Computed values

formula, space group, case, functional, remark, result, measured
FeMgClI₃, -, 2D sheet, hybrid DFT (HSE06), doubtful, ionization potential 6.54 eV, -
ordered Si₀.₈₇₅Ge₀.₁₂₅, "P-42m, #111", "silicon-site gallium (site 3 of 3), +2.4% biaxial strain in the (001) plane, 1/28 doping", DFT (PBEsol), -, lattice parameter a 5.592 Å; unit-cell edge length c 5.361 Å; relative change in volume per atom 0.123 %, -
GeSiO4, Cmmm, -, PBEsol+D3, -, theoretical bandgap energy 3.03 eV, -
HfAl3, C2/m, "neutral Hf vacancy, 32-atom cell, Al-rich", LAK, doubtful: it includes the strain energy of another functional's geometry, energy of formation 0.55 eV, -
CoLaSi, "P4/nmm, #129", "(100)-oriented surface, 4.0 Å thick", DFT (r2SCAN), -, surface formation energy 1.27 J m⁻², -
In5NP3As, Imm2, "(010) surface, 6.1 Å film", DFT (r2SCAN), -, ionization potential 4.93 eV, -
TiWO₄, "Cmmm, #65", -, vdW-DF-C09, -, ΔH_f -2.72 eV/atom, -
ScYB₄, "Immm, #71", -, revPBE, -, N(E) within ~0.4 eV of E_F 0.312 states/eV per atom, -
VTaO₅, "P2₁/m, #11", "(010)-oriented surface, 5.6 Å thick", DFT (PBEsol), -, surface formation energy 0.57 J m⁻², -
SnGeSi₄, "P3m1, #156", "(11-20)-oriented surface, H-passivated thin film, t = 8.1 Å", DFT (PBE), -, E_vac − E_CBM 3.48 eV, -
Hf₅Ge₃, "P6₃/mcm, #193", "germanium-site aluminum, x_Al = 8.33%", DFT (PBE), -, lattice parameter a 8.008 Å; unit-cell edge length c 5.578 Å; average nearest-neighbor distance at the 11-coordinate dopant site 2.936 Å; relative change in volume per atom 0.376 %, -
Al₆P₅N, "P31m, #157", "neutral nitrogen-on-phosphorus antisite defect (site 1 of 2), 36-atom supercell, elemental reference states", DFT (PBEsol), doubtful: it includes the strain energy of another functional's geometry, energy of formation -0.52 eV, -
MgZn3O4, Cm, "(010) surface, 8.1 Å film", DFT (LDA), -, ionization potential 6.18 eV, -
Sn₂SrPbO₆, "P4/mmm, #123", -, DFT (LDA), -, theoretical bandgap energy 1.00 eV, -
ordered GaTe₀.₅Se₀.₅, "P3m1, #156", "2D sheet, 3-layer slab", HSE06@PBE, doubtful, ionization potential 4.76 eV, -
Hf3S4Se2, P3m1, "neutral Se vacancy (site 1 of 2), 36-atom cell", optB88-vdW, "doubtful: the moment doesn't fit the electron count, so bands are partly filled on this k-mesh", theoretical HOMO-LUMO gap 0.000 eV, -
Cd2ZnS2Se, P3m1, "In substituting for Zn, 1 in 4", DFT (PBEsol), doubtful: it includes the strain energy of another functional's geometry, energy of substitution 0.71 eV, -
CdGeBr₂Cl₄, -, 2D sheet, DFT (r2SCAN), -, ionization potential 7.69 eV, -
Ir₆YLuC₄, "P6/mmm, #191", -, DFT (PBE), -, theoretical bandgap energy 0.00 eV, -
GaIn₅P₆, "Pm, #6", "indium-site cadmium (site 1 of 5), 1/10 substitution", PBE+D3(BJ), doubtful: it includes the strain energy of another functional's geometry, energy of substitution 1.02 eV, -
B1 zirconium mononitride, -, -, DFT (PBEsol), doubtful: it includes the strain energy of another functional's geometry, ΔH_f -2.18 eV/atom, "formation enthalpy -365.3 kJ/mol (298 K, NIST-JANAF thermochemical tables)"
ZrBeB, "P-6m2, #187", "zirconium-site titanium, 1/8 substitution", DFT (r2SCAN), -, lattice parameter a 3.396 Å; unit-cell edge length c 3.463 Å; average nearest-neighbor distance at the 12-coordinate dopant site 2.583 Å; relative change in volume per atom -1.937 %, -
Mo₂WHf₅N₈, "Pm, #6", -, PET-OMat-S (machine-learned potential), -, ΔH_f -1.20 eV/atom, -
ReMo, "R-3m, #166", "(10-10)-oriented surface, 5.6 Å thick", DFT (PBE), -, surface formation energy 2.85 J m⁻², -